First-principles data

L11 PtCu, uniaxial strain ε = +3% along [0001] | DFT (PBEsol) (remark: without LO-TO splitting) | maximum zone-center phonon frequency (no LO-TO splitting): 221 1/cm
antifluorite rubidium telluride | DFT (PBEsol) (remark: without LO-TO splitting) | maximum zone-center phonon frequency (no LO-TO splitting): 83 1/cm
D022 niobium trialuminide, uniaxial strain ε = -2% along [110] | DFT (PBEsol) (remark: without LO-TO splitting) | maximum zone-center phonon frequency (no LO-TO splitting): 393 1/cm
NiAs-type SnCu [P63/mmc], at 4 GPa | SevenNet-l3i5 (machine-learned potential) (remark: without LO-TO splitting) | maximum zone-center phonon frequency (no LO-TO splitting): 220 1/cm
YGaN2 [P3m1] | DFT (PBEsol) (remark: without LO-TO splitting) | maximum zone-center phonon frequency (no LO-TO splitting): 630 1/cm
MoSi2-type Ti₂Pd, +1.5% biaxial strain parallel to (001) | MEAM (force field) (remark: doubtful: it relaxed to a cell whose proportions differ from the given one's by over 8%; without LO-TO splitting) | maximum zone-center phonon frequency (no LO-TO splitting): 267 1/cm
hexagonal diamond silicon [P6₃/mmc, No. 194], [11̄00], [112̄0] shear strain component = +2.25% | RPBE (remark: without LO-TO splitting) | maximum zone-center phonon frequency (no LO-TO splitting): 496 1/cm [experimental value: unstrained Si (4-layer polytype, P63/mmc): highest zone-centre phonon = 516 cm⁻¹ (powder, Raman at room temperature)]
rock-salt SnAs [Fm-3m] | DFT (PBE) (remark: without LO-TO splitting) | maximum zone-center phonon frequency (no LO-TO splitting): 82 1/cm
beryllium [P6₃/mmc, No. 194], P = 4.5 GPa | DFT (PBEsol) (remark: without LO-TO splitting) | maximum zone-center phonon frequency (no LO-TO splitting): 729 1/cm
InAl₂NAs₂ [I4̄m2, No. 119], -1% biaxial strain parallel to (001) | DFT (PBEsol) (remark: without LO-TO splitting) | maximum zone-center phonon frequency (no LO-TO splitting): 444 1/cm
NiPtCu₂ intermetallic [I4/mmm, No. 139] | MACE-MPA-0 (machine-learned potential) (remark: without LO-TO splitting) | maximum zone-center phonon frequency (no LO-TO splitting): 216 1/cm
copper scandium oxide [R3̄m, No. 166] | DFT (PBEsol) (remark: without LO-TO splitting) | maximum zone-center phonon frequency (no LO-TO splitting): 481 1/cm
Hf₂N₂S [P3̄m1, No. 164] | DFT (PBEsol) (remark: without LO-TO splitting) | maximum zone-center phonon frequency (no LO-TO splitting): 627 1/cm
hexagonal WC [P-6m2], +1.5% biaxial strain in the (10-10) plane | DFT (PBEsol) (remark: without LO-TO splitting) | maximum zone-center phonon frequency (no LO-TO splitting): 604 1/cm
indium aluminum nitride (InAl₂N₃) [I4̄m2, No. 119] | PET-OMAD-S (machine-learned potential) (remark: without LO-TO splitting) | maximum zone-center phonon frequency (no LO-TO splitting): 707 1/cm
BSb [F-43m] | DFT-LDA (remark: without LO-TO splitting) | maximum zone-center phonon frequency (no LO-TO splitting): 603 1/cm
CsCl-type MgLa, uniaxial strain ε = -1% along [001] | r2SCAN meta-GGA (remark: without LO-TO splitting) | maximum zone-center phonon frequency (no LO-TO splitting): 201 1/cm
ordered Sc₀.₅Al₀.₅N [P3m1, No. 156], +2.4% biaxial strain parallel to (0001) | DFT (PBEsol) (remark: without LO-TO splitting) | maximum zone-center phonon frequency (no LO-TO splitting): 642 1/cm
vanadium molybdenum nitride (VMo₃N₄) [P6̄m2, No. 187] | DFT (PBEsol) (remark: without LO-TO splitting) | maximum zone-center phonon frequency (no LO-TO splitting): 596 1/cm
zinc-blende ZnSe [F-43m], at 3 GPa | DFT (PBE) (remark: without LO-TO splitting) | maximum zone-center phonon frequency (no LO-TO splitting): 212 1/cm [experimental value: ZnSe (zinc blende, F-43m) at ambient pressure: highest zone-centre phonon = 205 cm⁻¹ (powder, 300 K, Raman scattering)]
wurtzite germanium carbide [P6₃mc, No. 186], +1% biaxial strain parallel to (0001) | DFT (PBEsol) (remark: without LO-TO splitting) | maximum zone-center phonon frequency (no LO-TO splitting): 754 1/cm
WGeSi [P4/nmm, No. 129] | r2SCAN meta-GGA (remark: without LO-TO splitting) | maximum zone-center phonon frequency (no LO-TO splitting): 413 1/cm
TiTaNb2 [P4mm] | PET-OMat-S (machine-learned potential) (remark: without LO-TO splitting) | maximum zone-center phonon frequency (no LO-TO splitting): 208 1/cm
fluorite-type AuGa₂, uniaxial strain ε = +1.2% along [001] | DFT (PBEsol) (remark: without LO-TO splitting) | maximum zone-center phonon frequency (no LO-TO splitting): 152 1/cm